Mn2 O6 U1 [P-31m]
functional: r2SCAN+U
density: 7.20 g/cm³
states at Fermi level: 0.322 per eV per atom

Fe1 K1 Se2 [Pna2_1]
functional: r2SCAN meta-GGA
formation energy: -0.86 eV per atom

Nb1 O4 Pr1 [C2/c]
functional: r2SCAN meta-GGA
density: 6.01 g/cm³
energy above competing phases: -98 meV/atom

B1 Be1 Sc1 [P6_3/mmc], (11-22) slab
functional: r2SCAN meta-GGA
work function: 2.97 eV

Ca1 Mn1 Si1 [P4/nmm]
functional: r2SCAN meta-GGA
largest atomic moment: 3.75 μB
magnetisation: 0.00 T
lead of parallel spins over the best other order: -297 meV per magnetic atom
experimental value: ordered moment = 2.84 μB (powder, for Mn, neutron diffraction)

Mg1 O3 V1 [Cmcm]
functional: r2SCAN meta-GGA
density: 2.95 g/cm³
energy above competing phases: -1 meV/atom
cohesive energy: 5.80 eV/atom

Cr1 F6 Li1 V1 [P312]
functional: PBE+U
volume: 11.2 Å³ per atom

LiZrIrSn [F-43m]
functional: r2SCAN meta-GGA
density: 10.09 g/cm³
cohesive energy: 5.26 eV/atom

As1 Cr1 Mn1 O6 [P312]
functional: r2SCAN meta-GGA
formation energy: -1.85 eV per atom

Co2TeSe3 [P21]
functional: r2SCAN meta-GGA
shear modulus: 52 GPa
Young's modulus: 128 GPa

Mn2 Sb3 V1 [P6_3/mmc]
functional: r2SCAN meta-GGA
calculated band gap: 0.00 eV

Al4 La1 Rh1 [Pmma], without spin polarization
functional: r2SCAN meta-GGA
bulk modulus: 94 GPa

LiCoSO3F3 [P-1]
functional: r2SCAN+U
calculated band gap: 3.90 eV

Bi1 Mg3 Pb1 [P3m1]
functional: r2SCAN meta-GGA
volume: 27.7 Å³ per atom

Cl3 Mo1 N1 [P-1]
functional: HSE06 hybrid DFT
calculated least direct gap: 2.71 eV

ordered Na1.5Li0.5MnO3 [C2/m]
functional: r2SCAN+U
density: 4.01 g/cm³
energy above competing phases: -23 meV/atom

MnTe [P4222]
functional: r2SCAN+rVV10
largest atomic moment: 4.23 μB
magnetisation: 0.00 T
lead of parallel spins over the best other order: -293 meV per magnetic atom
experimental value: MnTe (NiAs type, P63/mmc): ordered moment = 5 μB (for Mn)

Ba3 Sb2 [P-3m1]
functional: r2SCAN meta-GGA
volume: 44.9 Å³ per atom

CrV2O7 [P-1], element: Li
functional: r2SCAN meta-GGA
calculated band gap once filled with Li: 2.01 eV

As1 K3 O4 [I-42m]
functional: HSE06 hybrid DFT
calculated least direct gap: 5.23 eV
density: 2.80 g/cm³
energy above competing phases: 41 meV/atom
experimental value: As1 K3 O4 (phase not stated): density = 2.8 g/cm³ (298 K)

As1 K1 Zn1 [P-6m2]
functional: r2SCAN+rVV10
bulk modulus: 38 GPa

ZnAlCrO4 [Imma]
functional: r2SCAN+U
formation energy: -2.62 eV per atom

BaSrTc2O6 [Fm-3m]
functional: r2SCAN meta-GGA
calculated band gap: 1.53 eV

Hf1 Os1 Si1 [P2_1/m]
functional: r2SCAN meta-GGA
net magnetic moment: 0.00 μB per atom